Calculated properties

Within MACE-MPA-0 (machine-learned potential), Cu₂NiPd₄ [C2/m, #12] is found to have a modulus of rigidity (Hill average) of 51.20 GPa, an E_VRH of 138.1 GPa, a highest phonon frequency at q = 0 for the cell used in the calculation of 204.1 cm⁻¹, an excess enthalpy over a mechanical mixture of C2/m Cu₂Pd₅ and C2/m Cu₂Ni₅ of 4.944 meV atom⁻¹, a Poisson's ratio from the Hill-averaged bulk and shear moduli of 0.349 and a vL (polycrystal) of 4.603 km/s.
Pt₃S₈Sn [P-3m1, #164] was studied in PET-MAD-S 1.6+D3(BJ) (machine-learned potential), where its modulus of rigidity (Hill average) equals 32.28 GPa, its E_VRH equals 79.39 GPa, its single-crystal elastic constant C11 equals 166.4 GPa, its single-crystal elastic constant C12 equals 45.50 GPa, its single-crystal elastic constant C13 equals 22.62 GPa and its single-crystal elastic constant C33 equals 39.12 GPa.
Within GGA-PBEsol, Br₆LiRb₂Rh [P-3m1, #164] is found to have a modulus of rigidity (Hill average) of 4.87 GPa, an E_VRH of 12.85 GPa, a single-crystal elastic constant C11 of 27.65 GPa, a single-crystal elastic constant C12 of 8.78 GPa and a single-crystal elastic constant C13 of 2.99 GPa.
Ag₂Au₈InSn [C2/m, #12] was studied in PET-MAD-S 1.6 (machine-learned potential), where its modulus of rigidity (Hill average) equals 11.28 GPa, its E_VRH equals 32.63 GPa, its highest phonon frequency at q = 0 for the cell used in the calculation equals 137.1 cm⁻¹, its excess enthalpy over a mechanical mixture of C2/m Au₄AgIn and C2/m Au₄AgSn equals 0.208 meV atom⁻¹, its Poisson's ratio from the Hill-averaged bulk and shear moduli equals 0.446 and its vL (polycrystal) equals 2.764 km/s.
Within PET-OMat-S (machine-learned potential), Ag₂Al₂Co [I4mm, #107] is found to have a modulus of rigidity (Hill average) of 34.23 GPa, an E_VRH of 92.82 GPa, a single-crystal elastic constant C11 of 139.6 GPa, a single-crystal elastic constant C12 of 94.19 GPa, a single-crystal elastic constant C13 of 99.41 GPa and a single-crystal elastic constant C33 of 110.8 GPa.
Within GGA-PBEsol, CdHg₃SSe₃ [Amm2, #38] is found to have a modulus of rigidity (Hill average) of 14.43 GPa, an E_VRH of 39.71 GPa, a highest phonon frequency at q = 0 for the cell used in the calculation of 239.7 cm⁻¹, an excess enthalpy over a mechanical mixture of Amm2 Cd₄SSe₃ and Amm2 Hg₄SSe₃ of -0.854 meV atom⁻¹, a Poisson's ratio from the Hill-averaged bulk and shear moduli of 0.377 and a vL (polycrystal) of 3.156 km/s.
As₃In₄Na₄P [P1, #1] was studied in SevenNet-l3i5 (machine-learned potential), where its modulus of rigidity (Hill average) equals 9.82 GPa, its E_VRH equals 25.85 GPa, its highest phonon frequency at q = 0 for the cell used in the calculation equals 226.4 cm⁻¹, its excess enthalpy over a mechanical mixture of C2/m NaInP and C2/m NaInAs equals -2.021 meV atom⁻¹, its Poisson's ratio from the Hill-averaged bulk and shear moduli equals 0.316 and its vL (polycrystal) equals 3.008 km/s.
BeZn3Se4 [P-43m] was studied in AM05+U, where its modulus of rigidity (Hill average) equals 33.99 GPa, its E_VRH equals 87.01 GPa, its single-crystal elastic constant C11 equals 95.99 GPa, its single-crystal elastic constant C12 equals 50.94 GPa, its single-crystal elastic constant C44 equals 44.78 GPa and its Poisson's ratio from the Hill-averaged bulk and shear moduli equals 0.280.
BCrMgY₂ [P4/mmm, #123] was studied in MACE-MPA-0 (machine-learned potential), where its modulus of rigidity (Hill average) equals 30.02 GPa, its E_VRH equals 76.77 GPa, its single-crystal elastic constant C11 equals 119.8 GPa, its single-crystal elastic constant C12 equals 27.01 GPa, its single-crystal elastic constant C13 equals 29.83 GPa and its single-crystal elastic constant C33 equals 107.3 GPa.
AlFe₂Pd₈ [C2/m, #12] was studied in MACE-MPA-0 (machine-learned potential), where its modulus of rigidity (Hill average) equals 52.18 GPa, its E_VRH equals 140.9 GPa, its Poisson's ratio from the Hill-averaged bulk and shear moduli equals 0.351, its vL (polycrystal) equals 4.737 km/s, its polycrystalline transverse sound velocity equals 2.272 km/s and its elastic Debye temperature θD equals 309.9 K.
WPd5Cu4 [P4/mmm] was studied in EAM (force field) (remark: doubtful: it relaxed to a cell whose proportions differ from the given one's by over 8%), where its modulus of rigidity (Hill average) equals 40.62 GPa, its E_VRH equals 111.9 GPa, its single-crystal elastic constant C11 equals 221.1 GPa, its single-crystal elastic constant C12 equals 95.91 GPa, its single-crystal elastic constant C13 equals 141.2 GPa and its single-crystal elastic constant C33 equals 177.7 GPa.
Within SevenNet-0 (machine-learned potential), AlGe₂La [P-3m1, #164] is found to have a modulus of rigidity (Hill average) of 9.69 GPa, an E_VRH of 27.60 GPa, a single-crystal elastic constant C11 of 78.36 GPa, a single-crystal elastic constant C12 of 54.68 GPa, a single-crystal elastic constant C13 of 49.41 GPa and a single-crystal elastic constant C33 of 86.86 GPa.
As₉CsMg₁₂Rb₂ [Cmmm, #65] was studied in SevenNet-0 (machine-learned potential), where its modulus of rigidity (Hill average) equals 11.04 GPa, its E_VRH equals 28.61 GPa, its highest phonon frequency at q = 0 for the cell used in the calculation equals 311.3 cm⁻¹, its excess enthalpy over a mechanical mixture of P4/mmm CsMg₄As₃ and P4/mmm RbMg₄As₃ equals 0.335 meV atom⁻¹, its Poisson's ratio from the Hill-averaged bulk and shear moduli equals 0.295 and its vL (polycrystal) equals 3.414 km/s.
CoRh3Ni4Cu6 [Pm] was studied in PET-OMat-S (machine-learned potential), where its modulus of rigidity (Hill average) equals 75.23 GPa, its E_VRH equals 196.4 GPa, its highest phonon frequency at q = 0 for the cell used in the calculation equals 278.9 cm⁻¹, its excess enthalpy over a mechanical mixture of R-3m Co₂Ni₂Cu₃ and R-3m Rh₂Ni₂Cu₃ equals 2.886 meV atom⁻¹, its Poisson's ratio from the Hill-averaged bulk and shear moduli equals 0.305 and its vL (polycrystal) equals 5.277 km/s.
Within MACE-MPA-0+D3(BJ) (machine-learned potential), InGa3AlP4Sb [Pm] is found to have a modulus of rigidity (Hill average) of 33.81 GPa, an E_VRH of 88.51 GPa, a highest phonon frequency at q = 0 for the cell used in the calculation of 430.6 cm⁻¹, an excess enthalpy over a mechanical mixture of R3m In₄AlP₄Sb and R3m Ga₄AlP₄Sb of -0.580 meV atom⁻¹, a Poisson's ratio from the Hill-averaged bulk and shear moduli of 0.309 and a Vickers hardness (empirical model) of 5.105 GPa.
Ba₂O₆SnTi [P4/mmm, #123] was studied in r²SCAN, where its modulus of rigidity (Hill average) equals 108.8 GPa, its E_VRH equals 268.8 GPa, its single-crystal elastic constant C11 equals 320.1 GPa, its single-crystal elastic constant C12 equals 86.96 GPa, its single-crystal elastic constant C13 equals 102.1 GPa and its single-crystal elastic constant C33 equals 297.8 GPa.
Al₂Ga₆P₅Sb₃ [R3m, #160] was studied in GGA-PBEsol, where its modulus of rigidity (Hill average) equals 39.01 GPa, its E_VRH equals 98.05 GPa, its single-crystal elastic constant C11 equals 122.9 GPa, its single-crystal elastic constant C12 equals 39.80 GPa and its single-crystal elastic constant C13 equals 34.20 GPa.
ZrICl [Cm] was studied in rVV10, where its modulus of rigidity (Hill average) equals 14.03 GPa, its E_VRH equals 35.71 GPa and its Poisson's ratio from the Hill-averaged bulk and shear moduli equals 0.273.
AgAu₂Pd₃Sn₈ [Pm, #6] was studied in PET-MAD-S 1.6 (machine-learned potential), where its modulus of rigidity (Hill average) equals 20.76 GPa, its E_VRH equals 57.01 GPa, its highest phonon frequency at q = 0 for the cell used in the calculation equals 181.1 cm⁻¹, its excess enthalpy over a mechanical mixture of R-3m Pd₂AuSn₄ and R-3m Ag₂AuSn₄ equals 3.629 meV atom⁻¹, its Poisson's ratio from the Hill-averaged bulk and shear moduli equals 0.373 and its vL (polycrystal) equals 3.310 km/s.
stishovite (O₂Si) was studied in MACE-MPA-0 (machine-learned potential), where its modulus of rigidity (Hill average) equals 202.3 GPa, its E_VRH equals 489.5 GPa, its single-crystal elastic constant C11 equals 410.3 GPa, its single-crystal elastic constant C12 equals 165.8 GPa, its single-crystal elastic constant C13 equals 193.1 GPa and its single-crystal elastic constant C33 equals 682.5 GPa. Experiment gives it a shear modulus of 220 GPa (stishovite (rutile structure), 298 K, isotropic average), a Young's modulus of 536.2 GPa (single crystal, Hill average of measured single-crystal constants), a C11 of 453 GPa (stishovite (rutile structure), 298 K), a C12 of 211 GPa (stishovite (rutile structure), 298 K), a C13 of 203 GPa (stishovite (rutile structure), 298 K) and a C33 of 776 GPa (stishovite (rutile structure), 298 K).
Within GGA-PBEsol, Bi₂Cs₃K₂Li [R-3m, #166] is found to have a modulus of rigidity (Hill average) of 6.33 GPa, an E_VRH of 16.02 GPa, a single-crystal elastic constant C11 of 24.67 GPa, a single-crystal elastic constant C12 of 7.89 GPa, a single-crystal elastic constant C13 of 2.36 GPa and a single-crystal elastic constant C33 of 27.82 GPa.
CaSn₂Te₃ [Immm, #71] was studied in GGA-PBEsol, where its modulus of rigidity (Hill average) equals 25.51 GPa, its E_VRH equals 64.30 GPa, its Poisson's ratio from the Hill-averaged bulk and shear moduli equals 0.260, its vL (polycrystal) equals 3.680 km/s and its polycrystalline transverse sound velocity equals 2.095 km/s.
Within SevenNet-0 (machine-learned potential), IrMgZn [Imma, #74] is found to have a modulus of rigidity (Hill average) of 29.30 GPa, an E_VRH of 80.42 GPa and a Poisson's ratio from the Hill-averaged bulk and shear moduli of 0.372.
CrV₁₁ [Cmmm, #65] was studied in SevenNet-l3i5 (machine-learned potential), where its modulus of rigidity (Hill average) equals 49.70 GPa, its E_VRH equals 136.8 GPa, its Poisson's ratio from the Hill-averaged bulk and shear moduli equals 0.376, its vL (polycrystal) equals 6.258 km/s, its polycrystalline transverse sound velocity equals 2.786 km/s and its elastic Debye temperature θD equals 395.7 K.